Simulation summary

GGA-PBE gives Cu₅Pb₂O₆ in P3̄1m a mean atomic volume of 14.0 Å^3/atom. vdW-DF-C09 gives FeCoPtNi in Pmm2 (+0.8% [010] uniaxial strain) a magnetic moment of 1.36 μB/atom. In experiments on unstrained Fe0.25Co0.25Ni0.25Pt0.25 (alloy, Fm-3m), the saturation moment per atom is 1.456 μB (50 K, isothermal magnetization curve). GGA-PBEsol predicts that In₄P₃As in R3m ([11̄00]–[0001] shear strain: +3.38%) has a mean NN distance of 2.554 Å, a smallest first-neighbour distance of indium of 2.545 Å and a maximum distance from In to its first-shell neighbors of 2.630 Å. HSE06@PBE predicts that a sheet of GeSe has an ionization potential of 4.40 eV. r²SCAN predicts that TaWAs₂ in Pmm2 has an average DOS within approximately ±0.2 eV of the Fermi level of 0.396 states/eV per atom and an average Fermi velocity of 4.353 10⁵ m/s. GW (G0W0@PBE) predicts that LiSrIn3P4 in P-43m has a theoretical min. direct gap of 0.850 eV. GW (G0W0@PBE) predicts that InGaN₂ in P4̄m2 (+4.5% [001] uniaxial strain) has a theoretical min. direct gap of 0.705 eV. When In0.5Ga0.5N (alloy, wurtzite, P63mc) is measured, the band gap is 1.75 eV (film, 295 K, optical absorption). r²SCAN predicts that AlTaO₄ in Cmmm has a mean atomic volume of 10.3 Å^3/atom. In experiments on AlTaO4 (C2/m), the volume is 11.73 Å³/atom (diffraction).